DFT results

When AgSmSe2 [R-3m] is calculated with DFT (r2SCAN), the largest local magnetic moment (spin contribution) is 5.128 Bohr magnetons.
When LiIn5S4Se4 [P-42m] (uniaxially strained by -1% along [110]) is calculated with DFT-PBEsol, the strain energy is 0.588 meV/atom and the uniaxial stress (tension positive) is -0.614 GPa.
When VBiO3 [Pm-3m] (in the unit cell of AlBiO3) is calculated with r2SCAN+SOC, the DOS within ~0.2 eV of EF is 0.602 states/eV per atom, the largest local magnetic moment (spin contribution) is 1.443 Bohr magnetons and the magnitude of the largest atomic orbital magnetic moment is 0.068 Bohr magnetons.
When CuSn2 [Fm-3m] (in the unit cell of IrSn2) is calculated with vdW-DF-C09 (remark: doubtful), the DOS within ~0.2 eV of EF is 0.465 states/eV per atom and the ⟨vF⟩ is 11.25 10⁵ m/s.
When BeHg3SeTe3 [Amm2] is calculated with DFT (r2SCAN), the lowest Γ-point phonon frequency excluding acoustic modes (imaginary reported as negative) is 14.28 cm⁻¹.
We ran DFT (r2SCAN) on Fe5Ga2Si [I4/mmm] (remark: doubtful: it includes the strain energy of another functional's geometry) and found that its ΔHf is 0.02 eV per atom.
We ran MACE-MPA-0 (machine-learned potential) on Ta3Fe2Cu [P4/mmm] and found that its K0 is 172 GPa.
When CdHgZn4Te6 [P3m1] is calculated with MACE-MPA-0+D3(BJ) (machine-learned potential), the lowest Γ-point phonon frequency excluding acoustic modes (imaginary reported as negative) is 18.12 cm⁻¹.
We ran r2SCAN+rVV10 on Ba2HfMoO6 [Fm-3m] (remark: doubtful: a missing or small moment may come from starting with too little spin, or none) and found that its DOS within ~0.2 eV of EF is 0.470 states/eV per atom.
When Cu4Zn2SnGeSe8 [C2] is calculated with hybrid DFT (HSE06) (remark: doubtful: the cell may not be fully relaxed), the lattice parameter a is 8.042 Å, the b is 11.28 Å, the c is 8.049 Å, the mass density is 5.497 g cm⁻³ and the ⟨dNN⟩ is 2.433 Å.
We ran DFT (r2SCAN) on orthorhombic Ni2Si (biaxially strained by -0.75% in the (100) plane) and found that its lattice parameter a is 4.995 Å, its b is 3.667 Å, its c is 6.953 Å, its mass density is 7.588 g cm⁻³, its ⟨dNN⟩ is 2.286 Å and its shortest Si–neighbor distance in the first coordination shell is 2.271 Å. When Ni2Si (Pnma) is measured, a = 5.001, b = 3.727, c = 7.054 Å (powder, Guinier X-ray diffraction, on the paper's own axes). When unstrained Ni2Si (Pnma) is measured, the density is 7.2 g/cm³ (290 K).
We ran PET-OMAD-S (machine-learned potential) on SrPtSbAs [P-1] and found that its S-wave velocity of the polycrystalline material is 1.608 km s⁻¹ and its θD from elastic constants is 187.2 K.
We ran r2SCAN+D3(BJ) on HfTa2Pt2S10 [C2/m] (pressure: 4.5 GPa) and found that its distance from Ta to its farthest first-shell neighbor is 2.505 Å and its volume change is -8.461 %.
We ran MS-PBEl on Ni3O4 [Cmmm] (biaxially strained by +1.5% in the (001) plane) and found that its DOS within ~0.2 eV of EF is 0.781 states/eV per atom.
When MgCu2SiSe4 [I-42m] is calculated with DFT (r2SCAN), the K0 is 67 GPa.
We ran r2SCAN+SOC on Ti2RuNiBi2 [I-42d] (under biaxial strain of +1.6% in the (001) plane, other dimensions fixed) and found that its calculated electronic band gap is 0.38 eV.
When Ge3Si4C3 [R3m] is calculated with WC (remark: doubtful), the DOS within ~0.2 eV of EF is 0.143 states/eV per atom.
We ran DFT (LDA) on TiGaCl6 [R-3] and found that its lowest Γ-point phonon frequency excluding acoustic modes (imaginary reported as negative) is 94.47 cm⁻¹.
We ran hybrid DFT (HSE06) on Nb3MoAl4 [Amm2] (remark: doubtful: it includes the strain energy of another functional's geometry) and found that its energy relative to the ordered I4mm structure is -2.827 meV/atom.
When Sc4CdCu2Zn [R-3m] (-1.5% biaxial strain in the (0001) plane) is calculated with HSEsol+SOC, the DOS within ~0.2 eV of EF is 0.558 states/eV per atom, the strain energy is 5.063 meV/atom and the average in-plane normal stress (+ tensile, − compressive) is -3.084 GPa.
When Na2Sn2O5 [C2/m] is calculated with DFT-PBEsol, the ΔHf is -1.56 eV per atom.
We ran PET-OMat-S (machine-learned potential) on Pd2Au2Al [I4/mmm] and found that its G_Hill is 32.41 GPa, its E_VRH is 90.35 GPa, its elastic stiffness c11 is 170.1 GPa, its elastic stiffness c12 is 123.1 GPa, its elastic stiffness c13 is 132.2 GPa and its elastic stiffness c33 is 164.6 GPa.
We ran r2SCAN0 on PbZrP2O8 [C2/m] and found that its calculated electronic band gap is 6.94 eV.
We ran DFT (r2SCAN) on TiVO4 [I41md] and found that its net magnetization is 0.17 μB per atom.